Simulation summary

Task: estimate the PBE0@PBE result for K3AuO in Pm-3m (-1.5% biaxial strain in the (001) plane, other dimensions held).
Answer: calculated direct gap Eg,dir 2.614 eV

Task: estimate the PBEsol result for rock-salt BaSe in Fm-3m (at 1.5 GPa).
Answer: calculated direct gap Eg,dir 1.942 eV
Experimentally, BaSe (NaCl type, Fm-3m) at ambient pressure has a smallest direct gap of 3.66 eV (single crystal, 2 K, direct gap at X point).

Task: estimate the WC result for MgZnTe₂ in R3m.
Answer: calculated direct gap Eg,dir 1.268 eV

Task: estimate the PBE result for cubic BN ((110) biaxial strain, ε∥ = -3%, ε⊥ = 0).
Answer: calculated direct gap Eg,dir 8.717 eV
In experiments on BN (hexagonal (h-BN), P63/mmc), the smallest direct gap is 6.45 eV (film, doped, 300 K, photocurrent excitation spectroscopy).

Q: What does PBEsol give for GaAl2Sb2As in I-4m2?
A: The calculated direct gap Eg,dir is 0.362 eV.

Task: estimate the HSE06@PBE result for Li₂CaPbO₄ in I4̄2m.
Answer: calculated direct gap Eg,dir 3.083 eV

Q: What does PBEsol give for Ruddlesden-Popper Ba₂SnO₄ (under uniaxial strain of +1.6% in the [001] direction, other dimensions fixed)?
A: The calculated direct gap Eg,dir is 2.964 eV.

Q: What does PBE0 give for zinc-blende AlAs (uniaxially strained by -0.5% along [001])?
A: The calculated direct gap Eg,dir is 3.531 eV.
Measurements on unstrained AlAs (F-43m) find a smallest direct gap of 3.13 eV (Gamma-Gamma).

Task: estimate the WC result for NaCl-type BaS (P = 1.5 GPa).
Answer: calculated direct gap Eg,dir 2.211 eV
Experiment gives BaS (NaCl structure, Fm-3m) at ambient pressure a smallest direct gap of 3.94 eV (2 K, at X).

Task: estimate the GW (G0W0 from LDA) result for rock-salt NaCl in Fm3̄m.
Answer: calculated direct gap Eg,dir 8.081 eV
Experiment gives it a band gap of 8.5 eV (rock-salt, approximate).

Task: estimate the GW (G0W0 from PBE) result for HgZn₂S₃ in P3m1.
Answer: calculated direct gap Eg,dir 1.430 eV

Q: What does GLLB-SC give for MgZn2O3 in I-4m2 (+4.5% uniaxial strain along [001])?
A: The calculated direct gap Eg,dir is 3.377 eV.
In the lab, MgZn2O3 (alloy, P63mc) shows a band gap of 3.99 eV (film, optical transmission).